tetragonal TlPb₂F₅ (No. 139) | rev-vdW-DF2 | bulk modulus B: 31 GPa
orthorhombic Hf₂TiMoN₂ (No. 38) | AM05 | near-Fermi-level density of states (DOS, window half-width ≈ 0.2 eV): 0.538 states/eV per atom
D022 VPt3 (I4/mmm), no spin | DFT-PBEsol | a: 3.843 Å | unit cell dimension c: 7.791 Å | ρ_calc: 18.36 g/cc | average nearest-neighbor distance ⟨d_NN⟩: 2.717 Å; vs expt.: VPt3 (I4/mmm): a = 3.861, c = 7.824 Å (diffraction)
orthorhombic C₂N₂Se (No. 64) | HSE06+D3 | a: 8.888 Å | lattice parameter b: 7.190 Å | unit cell dimension c: 13.31 Å | ρ_calc: 2.047 g/cc | average nearest-neighbor distance ⟨d_NN⟩: 1.294 Å
orthorhombic TaMnNi₅Rh (No. 47), +1.6% [010] uniaxial strain, lateral dimensions fixed | vdW-DF-C09 | near-Fermi-level density of states (DOS, window half-width ≈ 0.2 eV): 0.821 states/eV per atom | spin polarisation of the electronic states near the Fermi level: 2.57 % | maximum site-projected spin moment: 3.329 μ_B
tetragonal ordered MnIn₀.₅Ga₀.₅ (No. 123) | DFT-r2SCAN | magnetic moment: 1.78 μB per atom
monoclinic AgCd₂InSe₄ (No. 8) | PET-OMAD-S (machine-learned potential) | frequency of the lowest Γ-point optical mode (negative values denote imaginary frequencies): 23.92 cm^-1
Hg2RhAl3 (R-3m), at 10 GPa | DFT-r2SCAN | near-Fermi-level density of states (DOS, window half-width ≈ 0.2 eV): 0.249 states/eV per atom | isotropic shear modulus μ (Hill approximation): 49.12 GPa | VRH Young's modulus: 132.7 GPa | elastic modulus C11: 188.8 GPa | elastic modulus C12: 110.5 GPa | elastic modulus C13: 110.5 GPa
trigonal Eu₂O₂Te (No. 164) | PBEsol+SOC | near-Fermi-level density of states (DOS, window half-width ≈ 0.2 eV): 2.207 states/eV per atom | maximum site-projected spin moment: 6.172 μ_B | maximum on-site orbital magnetic moment (absolute value): 0.875 μ_B
tetragonal Hf₃FeRh₂ (No. 123), under biaxial strain of -1.2% in the (001) plane | AM05 (remark: doubtful) | magnetic moment: 0.12 μB per atom
monoclinic BaPd₂As₂ (No. 12), under an applied pressure of 3 GPa | PET-OMat-S (machine-learned potential) | relative enthalpy ΔH vs. the I4/mmm polymorph: -32.72 meV/atom
rhombohedral CsScO₂ (No. 166) | DFT-r2SCAN (remark: doubtful: it includes the strain energy of another functional's geometry) | ΔH_f: -2.82 eV atom⁻¹